Calculated properties

| Crystal | Symmetry | System | Theory | Remark | V/N [Å³/atom] | measured |
|---|---|---|---|---|---|---|
| In2GaSb3 | Imm2 | -0.8% uniaxial strain along [010] | PET-MAD-S 1.6 (machine-learned potential) | - | 33 | - |
| TaFeO2Se2 | P2/m | +1.5% uniaxial strain parallel to [001] | DFT (PBEsol) | - | 16 | - |
| ZnBeSeTe | P3m1 | under biaxial strain of -1.5% in the (0001) plane | DFT (PBE) | - | 23 | - |
| ordered Sn0.5Ge0.25Si0.25O2 | C2 | -1.5% uniaxial strain parallel to [100] | RPBE | - | 17 | - |
| Bi2O2Se | I4/mmm | - | MACE-MPA-0 (machine-learned potential) | - | 19 | volume = 18.49 Å³/atom (diffraction) |
| ordered In0.5Al0.5Sn2P | P-6m2 | - | SevenNet-0 (machine-learned potential) | - | 25 | - |
| ordered HgS0.625Se0.375 | P3m1 | - | Stillinger-Weber (force field) | - | 26 | - |
| HfTi3CN3 | R3m | - | GFN1-xTB (tight binding) | - | 10 | - |
| TiRb2F6 | P-3m1 | - | PET-OMat-S (machine-learned potential) | - | 17 | - |
| Zn2SnGeO6 | R3 | - | SevenNet-l3i5 (machine-learned potential) | - | 11 | - |
| ZrAl2MgO6 | P4/mmm | - | PET-OMat-S+D3(BJ) (machine-learned potential) | - | 10 | - |
| Sn2Ag | P6/mmm | at a pressure of 2 GPa | PET-OMAD-S (machine-learned potential) | - | 23 | - |
| WMoS2Te2 | P-6m2 | - | rev-vdW-DF2 | - | 21 | - |
| SnGeO4 | Cmmm | - | DFT (PBEsol) | - | 11 | - |
| NbP | I41md | - | AM05 | - | 16 | - |
| NiCuAl | Cm | - | EAM (force field) | doubtful: it relaxed to a cell whose proportions differ from the given one's by over 8% | 13 | - |